tetragonal CoMnO₄ (I4₁md) / DFT (r2SCAN) / density 5.57 g/cm³ / energy above competing phases 25 meV/atom / cohesive energy 4.75 eV/atom / states at Fermi level 0.10 per eV per atom
Mn15Ga3Sb2 (I4/mmm) / DFT (PBE) / volume 13.2 Å³ per atom
trigonal ZrMo₂O₈ (P-3m1) / hybrid DFT (HSE06) / calculated band gap 4.70 eV
soluble anhydrite (CaSO₄) (P6₂22) / DFT (r2SCAN) / shear modulus 37 GPa / Young's modulus 94 GPa [measured: CaSO4 (anhydrite, Cmcm): shear modulus 29.3 GPa (298 K, Voigt-Reuss-Hill average), Young's modulus 79 GPa]
monoclinic LiNpO₄ (C2/m), no spin / DFT (r2SCAN) / calculated least direct gap 1.28 eV
tetragonal MnNi₃Ge (P4/nmm) / DFT (PBE) / density 8.28 g/cm³ / energy above competing phases 33 meV/atom / cohesive energy 4.59 eV/atom / states at Fermi level 0.21 per eV per atom
tetragonal TiNb₄SiB₂ (I4/mcm) / DFT (r2SCAN) / formation energy -0.71 eV per atom
orthorhombic Fe₂NiPd (Pmmm) / DFT (r2SCAN) / formation energy -0.09 eV per atom
Sr2InAl3 (P63/mmc) / DFT (PBE) / density 4.05 g/cm³ / energy above competing phases 51 meV/atom / cohesive energy 2.90 eV/atom / states at Fermi level 0.57 per eV per atom
trigonal U₂AsN₂ (P-3m1) / DFT (r2SCAN) / volume 17.4 Å³ per atom
hexagonal LiSrAs (P6₃/mmc) / hybrid DFT (HSE06) / calculated least direct gap 1.93 eV
Sr2Mn2OSe2F2 (I4/mmm) / DFT (r2SCAN) / largest atomic moment 3.94 μB / magnetisation 0.00 T / lead of parallel spins over the best other order -161 meV per magnetic atom
cubic LuOs₂ (Fd-3m) / DFT (r2SCAN) / net magnetic moment 0.00 μB per atom
jacobsite (MnFe₂O₄), double counting: following, kelvin: 600 / PBEsol+DMFT at 600 K, paramagnetic / paramagnet's gap by DMFT 4.7 eV / paramagnet's largest lasting local moment along one axis by DMFT 4.8 μB / largest instantaneous local moment along one axis by DMFT 4.79 μB [measured: MnFe2O4 (Fd-3m): optical gap 1.5 eV (nanostructure, 6 nm, diffuse reflectance)]
rhombohedral K₂Zr(BO₃)₂ (R-3m) / hybrid DFT (HSE06) / net magnetic moment 0.00 μB per atom
orthorhombic Cs₂NbSn₅ (Cmcm) / DFT (r2SCAN) / formation energy -0.20 eV per atom
tetragonal TiFeBe₂Ge (I4/mmm) / DFT (r2SCAN) / shear modulus 88 GPa / Young's modulus 218 GPa
triclinic Hg₇Si₁₆O₃₂Cl₁₄ (P-1) / hybrid DFT (HSE06) / calculated least direct gap 4.36 eV
SrSnN2 (R-3m) / AFQMC on cohesion (with the RPA's size correction) / cohesive energy by AFQMC 4.11 eV per atom / share of the cohesive energy that comes from correlation 60 %
tetragonal LaAc₃Fe₄O₁₂ (P4₂/nmc) / r²SCAN linear response / magnon bandwidth by linear response 108 meV / Curie-Weiss temperature by linear response -860 K / magnon speed by linear response 39.5 km/s
arsenopyrite-type RuSbTe (P21/c), element: Sb / DFT (r2SCAN) / range of the isomer shifts of ¹²¹Sb's sites 0.00 mm/s / quadrupole coupling of ¹²¹Sb 14.13 mm/s
orthorhombic CsAgCd₂F₆ (Pmc2₁) / r²SCAN+rVV10 / formation energy -2.31 eV per atom
monoclinic NaMnF₄ (P2/c) / DFT (r2SCAN) (remark: the magnetic order is undecided) / lead of parallel spins over the best other order 0.0 meV per magnetic atom
cubic NaTl₂InF₆ (Fm-3m) / r²SCAN+rVV10 / formation energy -2.57 eV per atom